Computed values

Compound & Space group & Case & Theory & Result & experiment \\
\hline
Co₈Ni₃Cu₃ & No. 187 & - & DFT (r2SCAN) & density 9.19 g/cm³; energy above competing phases 33 meV/atom; cohesive energy 4.52 eV/atom; states at Fermi level 0.53 per eV per atom & - \\
NpGa₂ & No. 212 & - & DFT (r2SCAN) & largest atomic moment 3.84 μB; magnetisation 0.00 T; size of the spin polarisation at Fermi level 0.0 %; lead of parallel spins over the best other order -23 meV per magnetic atom & NpGa2 (P6/mmm): ordered moment 2.39 μB (for Np, Mössbauer spectroscopy and magnetization) \\
Sr₂HoRuO₆ & No. 14 & - & DFT (PBE) & density 6.43 g/cm³; energy above competing phases -12 meV/atom & - \\
FeSbSe & No. 14 & - & DFT (r2SCAN) & formation energy -0.14 eV per atom & - \\
YMn2AsN & Cmcm & - & DFT (r2SCAN) & formation energy -0.98 eV per atom & - \\
NaOs₂Cl₆ & No. 12 & - & DFT (r2SCAN) & calculated band gap 0.51 eV & - \\
LiMnCl₃ & No. 182 & - & r²SCAN+U & density 2.80 g/cm³; energy above competing phases 32 meV/atom & - \\
CsCuCl₂ & No. 140 & - & r²SCAN+rVV10 & formation energy -1.48 eV per atom & - \\
MgMoO₄ & No. 44 & - & DFT (PBE) & formation energy -2.29 eV per atom & MgMoO4 (C2/m): formation enthalpy -335.5 kcal/mol (298 K) \\
KMnVO₄ & No. 7 & - & r²SCAN+U & magnetic moment 0.00 μB per atom & - \\
FeF₂ & No. 162 & - & r²SCAN+U+rVV10 & density 4.37 g/cm³; energy above competing phases 51 meV/atom & FeF2 (rutile, P42/mnm): density 4.28 g/cm³ \\
NaF & P63/mmc & - & hybrid DFT (HSE06) & formation energy -2.80 eV per atom & NaF (Fm-3m): formation enthalpy -575.4 kJ/mol (298 K) \\
cubic Na₃PSe₄ & - & - & hybrid DFT (HSE06) & calculated least direct gap 2.09 eV & - \\
Rb₃SbAs₆ & No. 160 & - & DFT (r2SCAN) & calculated band gap 1.42 eV & - \\
CaTa₂O₆ & No. 162 & spin polarization neglected & DFT (PBE) & calculated band gap 4.21 eV & CaTa2O6 (phase not stated): band gap 4.0 eV \\
LaAuSn & P63mc & - & DFT (PBEsol) & formation energy -0.89 eV per atom & - \\
NbSe2 & P63/mmc & - & vdW-DF-cx & exfoliation energy 29.6 meV/Å²; depth of a free layer's highest filled level below the vacuum's 5.64 eV; net moment of a free layer 0 μB per nm²; calculated excess of a free layer's band gap over the crystal's 0.00 eV; step in the vacuum level across a free layer 0.00 eV & - \\
Li₂CrSiN₄ & No. 82 & - & DFT (r2SCAN) & density 2.99 g/cm³; energy above competing phases 141 meV/atom; cohesive energy 4.60 eV/atom & - \\
Ba₂IBrF₂ & No. 99 & - & DFT (r2SCAN) & volume 27.6 Å³ per atom & - \\
CsKMn₃S₄ & No. 12 & - & DFT (r2SCAN) & density 3.41 g/cm³; energy above competing phases 9 meV/atom; cohesive energy 3.87 eV/atom & - \\
UPd2Al2 & P4/nmm & - & DFT (r2SCAN) & formation energy -0.65 eV per atom & - \\
La3TiP5 & P63/mcm & - & DFT (r2SCAN) & formation energy -1.44 eV per atom & - \\
KLaTc₂O₆ & No. 155 & transition: Néel & PBE force theorem, mean field & mean-field Néel temperature by the force theorem 1066 K & - \\
Na2LiAlH6 & Fm-3m & compare: elements & DFT (PBE) & band gap in PBE 2.63 eV & - \\
YHfF₇ & No. 11 & - & DFT (r2SCAN) & density 6.18 g/cm³; cohesive energy 6.05 eV/atom & - \\
Ba₂ZnPb & No. 225 & - & r²SCAN+rVV10 & volume 36.4 Å³ per atom & - \\
MnP₂O₆ & No. 15 & double counting: following, kelvin: 600 & PBEsol+DMFT at 600 K & magnetic ions' share of the states at the poorer edge of the gap by DMFT, taken as 0 if there is no gap or a wide band sets it 0.0 %; mean lasting moment of the Mn atoms by DMFT 4.9 μB & - \\
Mg₂MnWO₆ & No. 146 & - & r²SCAN+U & density 5.89 g/cm³; energy above competing phases 19 meV/atom & - \\
CsAgTe & No. 62 & - & DFT (r2SCAN) & density 4.89 g/cm³; cohesive energy 2.67 eV/atom & - \\
LiNiPd₂ & No. 65 & - & DFT (r2SCAN) & formation energy -0.21 eV per atom & - \\
CsHgI2Br & Pbam & no spin & r²SCAN+rVV10 & volume 40.7 Å³ per atom & - \\
scheelite-type PbWO₄ & No. 88 & - & r²SCAN+rVV10 & density 8.50 g/cm³; energy above competing phases -74 meV/atom; cohesive energy 5.90 eV/atom & density 8.28 g/cm³ (tetragonal) \\